Simulation summary

Fe4GaTi5(101) slab (space group No. 123), 11.5-Å-thick slab by DFT-PBEsol -> work function φ 4.0 eV
AsPVW(010) slab (space group No. 31), 11.4-Å-thick slab by r²SCAN+SOC -> work function φ 4.9 eV
Fe6Co2N, (101) film, about 8 Å thick (on the ordered crystal's own axes), with Ni for the outermost Co by DFT (r2SCAN) -> work function φ 4.7 eV
MgTiIrGa (space group F-43m), (110) surface, 10.9 Å film by DFT-PBEsol -> work function φ 4.0 eV
CrW(001) slab (space group No. 74), 4.3-Å-thick slab by hybrid DFT (HSE06) -> work function φ 4.7 eV
Ni3Ti-type Pt3Ti(0001) slab, 15.7-Å-thick slab by r²SCAN+D3(BJ)-ATM+SOC -> work function φ 5.3 eV; vs experiment: Pt3Ti (Pm-3m): work function 5.02 eV (single crystal, (111) face, ultraviolet photoelectron spectroscopy)
AgInIrMg(110) slab (space group No. 216), 9.1-Å-thick slab by DFT-PBEsol -> work function φ 4.3 eV
N4Sc3Zr2(10-11) slab (space group No. 166), 11.0-Å-thick slab by DFT-PBEsol -> work function φ 3.7 eV
Sc3Pt2 (space group P-3m1), (10-10) surface, 7.9 Å film by DFT (LDA) -> work function φ 4.0 eV
PdS2V(11-20) slab (space group No. 187), 4.6-Å-thick slab by HSEsol -> work function φ 4.9 eV
TaW5(100) slab (space group No. 12), 4.8-Å-thick slab by HSE12s -> work function φ 4.0 eV
C2CrNb2W(110) slab (space group No. 99), 6.7-Å-thick slab by BLYP -> work function φ 3.8 eV